Task: estimate the MACE-MPA-0 (machine-learned potential) result for Pd4Ni2Ge3 (Amm2, no. 38).
Answer: V/N 14.5 Å³/atom

Q: What does PBEsol give for HfPtO4 (Cmmm)?
A: The V/N is 11.6 Å³/atom.

Q: What does LDA give for ScGe2BiTe5 (R3m, no. 160)?
A: The V/N is 29.0 Å³/atom.

Q: What does PBEsol give for HfPt6Ge6 (P6/mmm)?
A: The V/N is 16.5 Å³/atom.

Q: What does PBEsol+D3(BJ) give for Ba4As2S (Fd-3m, no. 227)?
A: The V/N is 40.9 Å³/atom.

Task: estimate the PET-OMAD-S (machine-learned potential) result for Ga2Ag2STe3 (Pm, no. 6) (P1-type order, 50% pairs of dissimilar atoms).
Answer: V/N 28.1 Å³/atom

Q: What does PET-OMAD-S (machine-learned potential) give for CaPbSn2Te4 (P2/m)?
A: The V/N is 32.1 Å³/atom.

Task: estimate the r2SCAN result for Co3V (P63/mmc, no. 194) (-2% equibiaxial strain in (10-10)).
Answer: V/N 10.2 Å³/atom
As measured, unstrained Co3V (P6/mmm) has a volume of 11.21 Å³/atom (diffraction).

Task: estimate the HSE06 result for CoLa2SrBaTe2O12 (R3, no. 146).
Answer: V/N 13.5 Å³/atom

Task: estimate the rev-vdW-DF2 result for Sn2PdCuS6 (Cm, no. 8).
Answer: V/N 23.0 Å³/atom

Q: What does PBEsol give for Sn3Pb3S4Se2 (P3m1, no. 156) (uniaxially strained by -3% along [11-20])?
A: The V/N is 25.2 Å³/atom.

Task: estimate the SevenNet-l3i5 (machine-learned potential) result for Y4Zn3In (R-3m) (+2% biaxial strain in the (11-20) plane).
Answer: V/N 24.6 Å³/atom